Calculated properties

## K2Si4O9 in P212121
r2SCAN results
volume: 13.5 Å³/atom
experiment: K2Si4O9 (P63/m): volume 12.00 Å³/atom (diffraction)

## RbBaCoF6 in F-43m, temperature: 300
Boltzmann equation in r2SCAN+U results
mean lattice thermal conductivity at 300 K by the Boltzmann equation in r2SCAN+U: 1.82 W/(m K)
lattice thermal conductivity in its worst direction at 300 K by the Boltzmann equation in r2SCAN+U: 1.82 W/(m K)
ratio of the best direction's lattice thermal conductivity to the worst's at 300 K by the Boltzmann equation in r2SCAN+U: 1.00

## Bi1 Hg1 K1 in No. 216
PBEsol results
phonon-limited resistivity at 300 K: 56.5 μΩ cm

## Al1 Nb2 Sc1 in No. 216
r2SCAN+rVV10 results
volume: 18.3 Å³/atom

## Ga1 La3 N1 in No. 167
PBEsol results
phonon-limited resistivity at 300 K along the best direction: 54.91 μΩ cm
ratio of the highest to the lowest resistivity by direction: 1.12
phonon-limited resistivity at 77 K by Ziman's formula: 11.67 μΩ cm
rise of the phonon-limited resistivity with temperature at 300 K: 0.352 % per K
Drude lifetime of the electrons at 300 K: 6.7 fs
plasma energy in PBEsol: 3.59 eV

## Cs2 Mo1 N4 Ti1 in No. 216
LDA results
calculated band gap: 1.28 eV

## CsGeBrCl2 in Cm
r2SCAN+rVV10 results
formation energy: -1.48 eV/atom

## Mo1 Ru1 Zn1 in No. 123
r2SCAN results
density: 10.16 g/cm³
energy above competing phases: 85 meV/atom
cohesive energy: 4.49 eV/atom
states at Fermi level: 0.54 per eV per atom

## Ca1 O6 Ta2 in No. 162
HSE06 results
volume: 13.4 Å³/atom
experiment: Ca1 O6 Ta2 (Pnma): volume 12.41 Å³/atom (diffraction)

## Hg1 P1 S1 Se2 in No. 2
rev-vdW-DF2 results
formation energy: -0.13 eV/atom

## Ac1 Ge1 Te6 in No. 8
r2SCAN+D4 results
density: 6.78 g/cm³
energy above competing phases: 93 meV/atom
states at Fermi level: 0.31 per eV per atom

## Ba1 I4 Zn1 in No. 88
r2SCAN+rVV10 results
calculated band gap: 2.96 eV

## SrYS2 in R-3m
r2SCAN, for the best-conducting or the mean polarisation results
energy of the lowest plasmon for the best-conducting or the mean polarisation: 2.22 eV

## I10 Ni1 Y6 in No. 2
HSE06 results
calculated band gap: 0.87 eV

## K2 O3 Pb1 Sn1 in No. 146
r2SCAN results
volume: 22.0 Å³/atom

## NaTh2As3 in Immm
r2SCAN+rVV10, averaged at 300 K results
mean hole mass: 0.57 mₑ

## α-ZrNI
r2SCAN+D4 results
density: 5.22 g/cm³
energy above competing phases: -131 meV/atom
experiment: density 5.31 g/cm³ (FeOCl type, X-ray density, X-ray powder diffraction)

## Br2 Hg1 O2 Pb2 in No. 12
DD-r2SCANH with spin-orbit coupling results
excess of the least direct gap over the band gap by DD-r2SCANH: 0.32 eV

## Li4Al4Si3 in Immm
PBEsol results
formation energy: -0.08 eV/atom

## Ca2 Ga1 Si3 in No. 156
r2SCAN+rVV10 results
formation energy: -0.46 eV/atom

## As1 Nb3 Se3 in No. 176
r2SCAN, from the Fermi surface results
mean plasma frequency: 1.81 eV

## Ge1 Mo1 Si1 in No. 129
r2SCAN results
formation energy: -0.27 eV/atom

## As1 Na1 P2 Se6 in No. 146
r2SCAN results
formation energy: -0.35 eV/atom

## As3 Si1 Zr2 in No. 115
PBE results
calculated band gap: 0.00 eV